DyFe4Cu3O12 (Im-3): theory against experiment

Lattice constant a: measured: 7.314 Å (300 K, diffraction) | calculated: GGA-PBEsol 7.087 Å